| Crystal | Space group | Functional | Formation energy [eV per atom] | observed |
|---|---|---|---|---|
| RbIn₃ | #129 | r²SCAN+rVV10 | -0.2 | - |
| C₂H | #166 | HSE06+D3 | -0.1 | - |
| BaLaSi₄ | #119 | DFT-LDA | -0.6 | - |
| AgPt2Se3 | P-3m1 | r²SCAN+rVV10 | -0.4 | - |
| Au2GeS3 | Cmc21 | r2SCAN meta-GGA | -0.2 | - |
| KLi₅Se₃ | #38 | r²SCAN+rVV10 | -1.4 | - |
| Th₃Mg₂C | #213 | DFT (PBEsol) | 0.0 | - |
| Cr3Si-type Nb₃Al | - | r2SCAN meta-GGA | -0.2 | formation enthalpy = -77 kJ/mol, or -0.2 eV/atom (powder, 298 K, Knudsen effusion vapour pressure) |
| ZrTaCN | #160 | r2SCAN meta-GGA | -1.1 | - |
| rock-salt GeS | Fm-3m | r²SCAN+rVV10 | -0.2 | GeS (orthorhombic, Pnma): formation enthalpy = -69 kJ/mol |
| NaOsAlH6 | P312 | r²SCAN+rVV10 | -0.2 | - |
| ordered K₀.₅Li₁.₅Se | #12 | r²SCAN+rVV10 | -1.4 | - |
| PbS | P4/m | r2SCAN meta-GGA | -0.6 | PbS (Fm-3m): formation enthalpy = -100.4 kJ/mol (298 K) |
| CaZnN | P4/nmm | DFT (PBEsol) | -0.5 | - |
| SrIr₂As₂ | #139 | r²SCAN+rVV10 | -0.7 | - |
| LiSnBr3 | Cm | r²SCAN+rVV10 | -1.1 | - |